Computed values

| compound | space group | case | functional | enthalpy of formation [eV per atom] | observed |
|---|---|---|---|---|---|
| C14 ScOs2 | - | - | r2SCAN | -0.42 | - |
| LaAsSe | Pnma | - | r2SCAN+rVV10 | -1.81 | - |
| BS | I4/m | - | r2SCAN | -0.44 | - |
| LiSi11B6 | Pmna | - | r2SCAN | -0.04 | - |
| Sr2ScIn2GaO8 | Pmc21 | treated as non-magnetic | r2SCAN | -2.60 | - |
| NiAs-type MgTe | P63/mmc | - | PBEsol | -0.84 | MgTe (phase not stated): formation enthalpy -50 kcal/mol (298 K) |
| LiCu2VO4 | Pmn21 | - | HSE06 | -1.67 | - |
| Li3NiIr5Zn | Cm | - | PBEsol | -0.16 | - |
| HfAs2O7 | P21/c | - | HSE06 | -2.00 | - |
| Sc3Rh4Al | R-3m | - | r2SCAN | -1.10 | - |
| Li2ThP2 | P-3m1 | - | r2SCAN+rVV10 | -1.21 | - |
| cinnabar (HgS) | - | - | r2SCAN+rVV10 | -0.24 | formation enthalpy -58.2 kJ/mol (α (cinnabar), 298 K) |
| Pd5GaSe | P4/mmm | - | r2SCAN | -0.39 | - |
| Y8P6N | Fm-3m | - | r2SCAN | -1.69 | - |
| ordered Ga0.875Al0.125Sb0.5As0.5 | Pm | - | r2SCAN+rVV10 | -0.32 | - |
| ZnReN3 | R3c | - | r2SCAN | 0.12 | - |
| ordered Ba3V2Se0.5S7.5 | R3c | - | r2SCAN | -1.68 | - |
| Zr2TiS3Cl3 | P-1 | - | r2SCAN+rVV10 | -1.94 | - |
| NaPd2PtO6 | Cmmm | - | r2SCAN | -0.75 | - |
| Bi2O3 | Iba2 | - | HSE06 | -1.10 | Bi2O3 (P21/c): formation enthalpy -570.7 kJ/mol (298 K, Kubaschewski thermochemical tables) |
| alpha-Bi2Ti4O11 | - | - | r2SCAN+rVV10 | -2.81 | - |
| AuCd2Zn | Fm-3m | - | r2SCAN | -0.04 | - |
| NiAs-type BeS | - | - | HSE06 | -0.64 | BeS (F-43m): formation enthalpy -233 kJ/mol, or -1.21 eV/atom (298 K, thermochemical tables) |
| BeSiN2 | Pmc21 | - | HSE06 | -1.31 | - |
| CsYFeS3 | Cmcm | - | r2SCAN+rVV10 | -1.64 | - |
| Ra2LuTaO6 | Fm-3m | - | PBE0 | -3.23 | - |
| Tc5Si3 | Pbam | - | r2SCAN | -0.27 | - |
| MgPdO3 | C2/m | - | r2SCAN+rVV10 | -1.51 | - |
| Pt2GeS6 | P-31m | - | r2SCAN+rVV10 | -0.46 | - |
| Ag2SiTe3 | Cmc21 | - | r2SCAN+rVV10 | -0.06 | - |
| Bi2HgS4 | C2/m | - | r2SCAN+D4 | -0.35 | - |
| AlSiCN | P3m1 | - | r2SCAN+U | -0.93 | - |